Simulation summary

[r²SCAN] As1 Na1 O5 Tc1 in C2/c: magnetic moment per atom = 0.00 Bohr magnetons per atom
[r²SCAN] Eu1 Ir1 Zn2 in Cmcm: formation energy from the elements = -0.42 eV atom⁻¹
[HSE06] Cd1 Mg1 Se2 in Pmc21: calculated band gap Eg = 2.57 eV
[r2SCAN+rVV10] RbGeCl3 (rubidium germanium trichloride) in R3c: volume per atom = 29.6 A^3/atom [experiment: RbGeCl3 (P21/m): volume = 30.86 Å³/atom (diffraction)]
[GGA-PBE] Fe1 Sb1 Zr1 in F-43m: mass density = 7.63 g/cm³, formation energy with respect to competing phases = 36 meV/atom, atomization energy per atom = 5.05 eV atom⁻¹, density of states at the Fermi level = 0.64 per eV per atom
[HSEsol] I6 Rb2 Th1 in Fm-3m: formation energy from the elements = -1.51 eV atom⁻¹
[r2SCAN+U+rVV10] CdI2-type VI2 in P-3m1: mass density = 5.18 g/cm³ [experiment: density = 5 g/cm³ (273 K)]
[r2SCAN+rVV10] TlBr (thallous bromide) in Cmcm: volume per atom = 32.7 A^3/atom [experiment: TlBr (Pm-3m): volume = 31.52 Å³/atom (diffraction)]
[r2SCAN+U] KCoMn2O6 in C2/m: magnetic moment per atom = 0.60 Bohr magnetons per atom
[GGA-PBE] CsSr2TaNb2O8S2 in P4/mmm: calculated Eg (direct) = 1.36 eV
[PBE+U] BaFe2O4 (barium monoferrite) in Ama2: maximum local magnetic moment = 3.55 μB, magnetisation μ0M = 0.00 T, ferromagnetic stabilization energy relative to the lowest competing magnetic order = -377 meV per magnetic atom [experiment: BaFe2O4 (gamma, stuffed tridymite, orthorhombic Cmc2_1, Cmc21): ordered moment = 3.74 μB (for Fe, 300 K, neutron powder diffraction)]
[r²SCAN] Cd1 Mn4 Ni4 Pt1 in R-3m: calculated band gap Eg = 0.00 eV
[r²SCAN] Cs3 Cu1 F5 in C2/c: volume per atom = 22.6 A^3/atom
[r²SCAN] K2 Na1 Sb1 in P63/mmc: volume per atom = 37.6 A^3/atom
[r2SCAN+rVV10] Mn1 Rb1 Te2 in I-4m2: maximum local magnetic moment = 4.13 μB, magnetisation μ0M = 0.34 T, unsigned degree of spin polarisation at EF = 100 %, ferromagnetic stabilization energy relative to the lowest competing magnetic order = 30 meV per magnetic atom
[r2SCAN+U] F6 Fe1 Mg1 Na1 in R3: magnetic moment per atom = 0.00 Bohr magnetons per atom
[r2SCAN+rVV10] Al1 Br1 S2 Zn1 in P3m1: mass density = 3.54 g/cm³, formation energy with respect to competing phases = 136 meV/atom, atomization energy per atom = 3.64 eV atom⁻¹
[constrained RPA (on r2SCAN's bands without spin)] Co1 Cs1 F6 Hg1 in I-4m2, bands: r2scan: constrained-RPA on-site interaction U for the frontier d manifold = 4.8 eV, intra-atomic exchange parameter J_cRPA for the frontier d states = 0.44 eV, correlation strength U/W of the frontier d bands from constrained RPA = 1.53
[GGA-PBE] Au1 O1 Rb1 in Cmcm: mass density = 6.64 g/cm³, formation energy with respect to competing phases = 61 meV/atom, atomization energy per atom = 3.10 eV atom⁻¹
[the learned potential PET-OMATPES, at its own relaxed structure and not DFT's] Ni1 Si2 Ta2 in C2/m: volume V after geometry optimisation with a machine-learned force field = 14.01 A^3/atom, formation energy from a machine learning potential at its own optimized geometries = -0.642 eV atom⁻¹, energy relative to competing phases from a machine-learning potential at its own optimized geometries = 12 meV/atom
[r²SCAN] Li3 Pd2 Tl1 in P-62m: formation energy from the elements = -0.34 eV atom⁻¹
[r2SCANh] Pt1 S1 Si1 in Pc: calculated Eg (direct) = 2.03 eV, mass density = 8.59 g/cm³
[r2SCAN+rVV10] Br2 Cs1 Rb1 in R-3m: calculated band gap Eg = 4.85 eV
[G0W0 with the Bethe-Salpeter equation (from r2SCAN)] barite-type strontium sulphate: calculated optical band gap (G0W0-BSE) = 8.76 eV, lowest G₀W₀-BSE excitation energy at Q = 0 = 8.84 eV, calculated exciton binding energy included in the optical gap = 0.88 eV